MoC4O4F6 (P-1): calculated and measured properties

Volume
- calculated, r²SCAN+U+rVV10: 12.66 Å³/atom
- measured: 13.44 Å³/atom (173 K, diffraction)